Computed values

When ordered AcOBr₀.₇₅Cl₀.₂₅ (I4mm) is calculated with DFT (PBEsol), the atomic volume is 22 Å3/atom.
We ran DFT (r2SCAN) on Cu on the Pd site (Cu_Pd) (next to 6 Ag and 6 Pd) in PtPd₂Ag₃ intermetallic (P3̄m1) (dopant: Cu, 8.33%) (remark: doubtful) and found that its average DOS within approximately ±0.4 eV of the Fermi level is 0.565 states/eV per atom.
When Rh on the Sn site (Rh_Sn) in CZTS (Cu₂ZnSnS₄) (I4̄) (1 out of 4) is calculated with hybrid DFT (HSE06) (remark: doubtful), the net spin magnetisation per cell is 1 Bohr magnetons and the maximum spin magnetic moment on a single atom is 0.754 Bohr magnetons.
When the (11-20) surface of CaPtZn2 (R3m) (4.4 Å film) is calculated with DFT (r2SCAN), the electron work function is 3.0 eV.
We ran DD-PBE0 on the neutral Al vacancy (V_Al) (site 2 of 2) in Ga₄Al₂PAs₅ (Pm) (24 atoms/cell) (remark: doubtful) and found that its net spin magnetisation per cell is 0.256 Bohr magnetons and its maximum spin magnetic moment on a single atom is 0.067 Bohr magnetons.
When Cu₂Cr₃SbS₈ (R3̄m) is calculated with DFT (LDA), the average DOS within approximately ±0.4 eV of the Fermi level is 0.429 states/eV per atom, the DOS spin polarization near E_F is 58.02 % and the maximum spin magnetic moment on a single atom is 2.553 Bohr magnetons.
When a neutral Si vacancy (site 4 of 4) in Si2CGe (Pmc21) (32-atom cell, from the pure elements) is calculated with r2SCAN+SOC (remark: doubtful: it includes the strain energy of another functional's geometry), the formation energy E_f is 1.9 eV.
When the In₃PAs₂ (101̄0) surface (P3̄m1) (t_film = 6.8 Å) is calculated with DFT (PBEsol), the surface energy σ is 0.7 J/m2.
When Si on the In site (Si_In) (site 2 of 6) in In₂NP (P3m1) (1 out of 18) is calculated with MACE-MPA-0 (machine-learned potential), the substitutional energy is -1.0 eV.
When Sb substituting for S (site 3 of 5) in Hf4NbS10 (C2/m) (1 in 30) is calculated with rVV10, the substitutional energy is 2.6 eV.
We ran DFT (PBEsol) on the (10-10) surface of HfNiGe (P63mc) (3.5 Å film) and found that its electron work function is 4.8 eV.
We ran DFT (PBEsol) on Ti₂TaWCo₈Ni₄ (Fmm2) and found that its mass per unit volume is 10.71 g/cc, its ⟨d_NN⟩ is 2.491 Å, its length of lattice vector a is 7.108 Å, its lattice parameter b is 7.208 Å, its c lattice constant is 14.13 Å and its average distance between Ta and its 12 nearest neighbours is 2.529 Å.
We ran DFT (r2SCAN) on the (0001) facet of RhCu₃Ga₃ intermetallic (P6₃/m) (t_film = 10.3 Å) and found that its surface energy σ is 1.1 J/m2.
We ran DFT (r2SCAN) on Ba4SrGaAl5 (P-6m2) and found that its average DOS within approximately ±0.4 eV of the Fermi level is 0.653 states/eV per atom.
We ran DFT (r2SCAN) on Ni₄Ga₃Ge (nickel gallium germanide) (R3) and found that its average DOS within approximately ±0.4 eV of the Fermi level is 0.275 states/eV per atom.
When a (101̄1) surface slab of BaFe₂H₆ (barium iron hydride) (thickness ≈ 9 Å, indices referred to the ordered cell, Cl substituted for the outermost H) is calculated with hybrid DFT (HSE06) (remark: doubtful: the cells may differ in a second way, such as a distortion that only some of them made, so their differences needn't come from the stated change), the electron work function is 4.8 eV.
As measured, undoped MgMoO4 (C2/m) has a band gap of 4.97 eV (single crystal, optical absorption edge). When S on the O site (S_O) (2-fold site) in magnesium molybdate (MgMoO₄) (C2/c) (1 out of 24) is calculated with DSH, the theoretical largest E_g near the Fermi energy is 4.580 eV and the theoretical gap between the highest occupied and lowest unoccupied levels is 4.580 eV.
We ran r2SCAN+rVV10 on a neutral Ge vacancy (site 4 of 6) in SnGe6Se3Te4 (Cm) (42-atom cell) and found that its theoretical largest E_g near the Fermi energy is 0.344 eV and its theoretical gap between the highest occupied and lowest unoccupied levels is 0.000 eV.
When a free-standing 2D crystal of BiSb₂GaTe₆ (Cm) (thickness of 2 layers) is calculated with HSE06+D3, the ionisation energy is 5.1 eV.
We ran hybrid DFT (HSE06) on the (110) facet of MgNb₂Ir₃ intermetallic (P4/mmm) (t_film = 8.2 Å) and found that its electron work function is 4.5 eV.
We ran DFT (PBEsol) on a neutral Ca vacancy in Ca2BiO4 (Fd-3m) (56-atom cell) and found that its average DOS within approximately ±0.4 eV of the Fermi level is 0.320 states/eV per atom.
When Pd on the Ru site (Pd_Ru) in SRO (SrRuO₃) (I4/mcm) (1 out of 8) is calculated with DFT (r2SCAN), the average DOS within approximately ±0.4 eV of the Fermi level is 0.268 states/eV per atom, the DOS spin polarization near E_F is -69.74 %, the net spin magnetisation per cell is 16.04 Bohr magnetons and the maximum spin magnetic moment on a single atom is 1.446 Bohr magnetons.
We ran PET-OMat-S (machine-learned potential) on a neutral Ta-on-Cr antisite defect (Ta_Cr) in TaMo₂CrN₂ (tantalum molybdenum chromium nitride) (P4mm) (24-atom supercell, referenced to the pure elements) and found that its formation energy E_f is -1.6 eV.
When the (110) surface of Ta2RuNiSn2 (I-42d) (4.3 Å film) is calculated with TASK, the theoretical minimum direct band gap is 0.350 eV.